Computed values

Calculations on cubic boron phosphide (under uniaxial strain of -0.5% in the [111] direction) with PBE+D3(BJ) yield an average volume per atom of 11.4 Å3/atom. Measurements on unstrained BP (F-43m) find a volume of 11.68 Å³/atom (diffraction).
With DFT-PBEsol, we obtain for GaAl2P2As in I-4m2 a hole effective mass (harmonic mean over directions) of 0.257 m_e, a G_VRH of 45.39 GPa, a modulus of elasticity (Hill average) of 114.7 GPa, an elastic modulus C11 of 150.8 GPa and an elastic modulus C12 of 31.81 GPa.
Calculations on cubic boron nitride (BN) in F-43m (at 6 GPa) with GFN1-xTB (tight binding) yield a hole effective mass (harmonic mean over directions) of 0.740 m_e.
Calculations on chalcopyrite GaAlAs2 with DFT-PBEsol yield an elastic Debye temperature θD of 353.2 K.
Calculations on cubic LiMgPdSb in F-43m with DFT-r2SCAN yield an average volume per atom of 17.3 Å3/atom.
Calculations on diamond-cubic germanium in Fd-3m with DFT-PBEsol yield a D(E) averaged from about 0.4 eV below to about 0.4 eV above EF of 0.039 states/eV per atom, a G_VRH of 47.94 GPa, a modulus of elasticity (Hill average) of 116.3 GPa, an elastic modulus C11 of 115.0 GPa, an elastic modulus C12 of 43.60 GPa and an elastic modulus C44 of 58.43 GPa. Measurements on it find a shear modulus of 56.6 GPa (diamond, isotropic polycrystal average), a Young's modulus of 131.6 GPa (isotropic aggregate from single-crystal elastic data), a C11 of 128.9 GPa (single crystal, 298 K), a C12 of 48.26 GPa and a C44 of 67.08 GPa (single crystal, 300 K).
With PET-OMat-S+D3(BJ) (machine-learned potential), we obtain for tetragonal HfSiC2 in P-4m2 (remark: without LO-TO splitting) a top zone-centre optical mode of 750 1/cm.
With DFT-PBEsol, we obtain for hcp magnesium in P6_3/mmc (+3% equibiaxial strain in (0001), other strain components zero) a computed bandgap energy of 0.00 eV. Measurements on unstrained Mg (P63/mmc) find a band gap of 0 eV (a metal, no gap).